Sr2YPaO6 (space group No. 225) was studied in DFT-r2SCAN, where its total magnetic moment per atom equals 0.00 μB/atom. Within r²SCAN+U, MnF4 (space group No. 212) is found to have a calculated density of 2.66 g/cc and an energy relative to competing phases of 18 meV atom⁻¹. BaIrB (space group No. 64) was studied in DFT-r2SCAN, where its average volume per atom equals 21.9 Å3/atom. CaCo2B2 (space group No. 70) was studied in DFT-r2SCAN, where its flat-surface solar absorptance equals 47 %, its plasmonic FOM (−Re ε/Im ε) at 633 nm equals 0.04, its 633 nm reflectivity equals 55 %, its ΔR between polarizations at 633 nm equals 4 points and its second-highest principal plasma energy divided by the highest equals 0.89. Within DFT-HSE06, cubic double perovskite Ba2ScTaO6 is found to have a theoretical energy band gap of 4.70 eV. As measured, it has a band gap of 4.66 eV (powder, diffuse reflectance). Within the Wannier-Mott model (on r²SCAN's masses and permittivity), MgBe2P2 (space group No. 164) (remark: by the Wannier-Mott model) is found to have a theoretical exciton binding energy E_b accounted for in the optical band gap of 0.04 eV. Within rev-vdW-DF2, Lu2(CN2)3 (space group C2/m) is found to have a calculated density of 4.64 g/cc. KPt2P2 (space group No. 139) was studied in DFT-r2SCAN, where its ΔH_f equals -0.54 eV/atom.